Simulation summary

MgCu2SiSSe3 (Cm, No. 8), 50% unlike-species pairs, Cm ordering by r²SCAN => E_f -0.7 eV/atom
Ag2GeS3 (Cm, No. 8) by SOGGA (remark: doubtful: it includes the strain energy of another functional's geometry) => E_f -0.1 eV/atom; vs measured: Ag2GeS3 (Cmc21): formation enthalpy = -198 kJ/mol (298 K, EMF)
AuCu2GaS4 (P1, No. 1) by GAM (remark: doubtful: it includes the strain energy of another functional's geometry) => E_f -0.1 eV/atom
Ti2Cu3 (Cmcm, No. 63) by r²SCAN => E_f -0.1 eV/atom; vs measured: Ti2Cu3 (P4/nmm): formation enthalpy = -46.8 kJ/mol, or -0.09701 eV/atom (calorimetry)
Na2GaBO4 (I-4, No. 82) by SevenNet-l3i5 (machine-learned potential) => E_f -2.0 eV/atom
CdZn2STe2 (C222, No. 21) by r²SCAN => E_f -0.5 eV/atom
Cu5GaAl4 (P4/mmm) by DFT-LDA (remark: doubtful: it includes the strain energy of another functional's geometry) => E_f -0.1 eV/atom
MgMnFe2N (P4/mmm) by MACE-MPA-0 (machine-learned potential) => E_f -0.2 eV/atom
BaSrNi2Rh4In8 (P2/m, No. 10) by HSE => E_f -0.4 eV/atom
VHf2SSe5 (Cm, No. 8) by rev-vdW-DF2 => E_f -1.1 eV/atom
PdLi6 (R-3m, No. 166) by PET-OMat-S (machine-learned potential) => E_f -0.2 eV/atom
VW3S4Se4 (Imm2) by r2SCAN+D3(BJ) => E_f -0.8 eV/atom